DFT results

Crystal, Symmetry, System, Method, Remark, Result, measured
hexagonal BrLa5Sn3, "P6_3/mcm, No. 193", -, DFT-r2SCAN, -, unit cell dimension a 9.720 Å; c 7.019 Å, "a = 9.637, c = 6.931 Å"
orthorhombic Cu3GaSr4, "Pmm2, No. 25", "neutral Sr monovacancy (V_Sr) (next to 7 Cu and 6 Sr), 32-atom cell", DFT-r2SCAN, -, density of states within about 0.4 eV of the Fermi energy 0.634 states/eV per atom, -
tetragonal AuLaN (100) surface, "P4/nmm, No. 129", 3.6 Å film, TM, doubtful, density of states within about 0.2 eV of the Fermi energy 0.260 states/eV per atom, -
orthorhombic BPd2 (110) surface, "Pnnm, No. 58", 6.9 Å film, DFT-r2SCAN, -, theoretical E_gap 0.00 eV, -